Computed values

Experimentally, Fe3Ge (Pm-3m) has an ordered moment of 2.2 μB (for Fe, by magnetisation measurements).
Task: estimate the SCAN result for Fe$_3$Ge (Pm$\bar{3}$n).
Answer: electronic density of states near the Fermi level (within about 0.2 eV) 0.386 states/eV per atom, spin polarization around the Fermi energy -29.49 % and max. atomic spin moment m$_s$ 2.720 Bohr magnetons

Task: estimate the rev-vdW-DF2 result for S$_6$SnTiV (R3).
Answer: electronic density of states near the Fermi level (within about 0.2 eV) 0.292 states/eV per atom

Task: estimate the optB88-vdW result for Hf$_2$Se$_3$Te$_3$W (Cm) (at a pressure of 4 GPa).
Answer: electronic density of states near the Fermi level (within about 0.2 eV) 0.472 states/eV per atom

Task: estimate the DFT (LDA) result for AlCo$_2$Mo$_2$ (Immm).
Answer: electronic density of states near the Fermi level (within about 0.2 eV) 0.996 states/eV per atom

Q: What does DFT-PBEsol give for HgSeSi (P3m1) (at a pressure of 2 GPa)?
A: The electronic density of states near the Fermi level (within about 0.2 eV) is 0.302 states/eV per atom and the Fermi velocity averaged over the Fermi surface is 8.528 10⁵ m/s.

Q: What does DFT-r2SCAN give for Ir$_4$Nb$_5$Pd (P4/mmm) (+2% axial strain in the [001] direction)?
A: The electronic density of states near the Fermi level (within about 0.2 eV) is 0.807 states/eV per atom, the strain-induced change in total energy is 6.033 meV atom⁻¹ and the σ$_{uniaxial}$ (tensile > 0) is 6.365 GPa.

Q: What does HISS give for Au$_3$Co$_3$Fe (Cm)?
A: The electronic density of states near the Fermi level (within about 0.2 eV) is 0.260 states/eV per atom, the spin polarization around the Fermi energy is -25.87 % and the max. atomic spin moment m$_s$ is 3.383 Bohr magnetons.

Task: estimate the TM result for Cd2InVAs4 (I-4) (-0.75% biaxial strain in the (001) plane).
Answer: electronic density of states near the Fermi level (within about 0.2 eV) 0.129 states/eV per atom

When Ni0.5Pt0.5 (alloy, Fm-3m) at ambient pressure is measured, the ordered moment is 0.28 μB (for Ni, magnetic diffuse neutron scattering).
Q: What does DFT-r2SCAN give for NiPt (Pmma) (at a pressure of 6 GPa)?
A: The electronic density of states near the Fermi level (within about 0.2 eV) is 0.912 states/eV per atom, the Fermi velocity averaged over the Fermi surface is 3.573 10⁵ m/s, the spin polarization around the Fermi energy is -62.24 % and the max. atomic spin moment m$_s$ is 0.923 Bohr magnetons.

Experiment gives unstrained FeGe2 (I4/mcm) an ordered moment of 1.2 μB (for Fe).
Task: estimate the DFT-r2SCAN result for FeGe2 (I4/mcm) (+1.5% uniaxial strain along [001]).
Answer: electronic density of states near the Fermi level (within about 0.2 eV) 0.404 states/eV per atom, spin polarization around the Fermi energy -9.38 %, max. atomic spin moment m$_s$ 2.002 Bohr magnetons, strain-induced change in total energy 2.432 meV atom⁻¹ and σ$_{uniaxial}$ (tensile > 0) 3.514 GPa

Q: What does DFT-HSE06 give for Lu2BiO2 (I4/mmm) (at 2.5 GPa)?
A: The electronic density of states near the Fermi level (within about 0.2 eV) is 0.084 states/eV per atom.

Task: estimate the OFR2 result for GeNb$_2$Se$_2$ (R$\bar{3}$m) (-3.6% axial strain in the [1$\bar{1}$00] direction) (remark: doubtful: the average over energy may be far from the value at the Fermi level itself, and can even change the other way).
Answer: electronic density of states near the Fermi level (within about 0.2 eV) 0.554 states/eV per atom

Q: What does DFT-HSE06 give for C$_5$Nb$_2$Ta$_3$ (Immm) (+2.25% isotropic strain within the (010) plane)?
A: The electronic density of states near the Fermi level (within about 0.2 eV) is 0.298 states/eV per atom.

Task: estimate the DFT-HSE06 result for W3As4 (I4/mmm) (on the lattice of W3Si4).
Answer: electronic density of states near the Fermi level (within about 0.2 eV) 0.410 states/eV per atom

Task: estimate the LAK result for PtPdGe2 (Pmn21) (+0.75% biaxial strain in the (001) plane).
Answer: electronic density of states near the Fermi level (within about 0.2 eV) 0.238 states/eV per atom

Q: What does GAM give for Hf$_7$In (Cmmm) (at a pressure of 3 GPa)?
A: The electronic density of states near the Fermi level (within about 0.2 eV) is 1.089 states/eV per atom.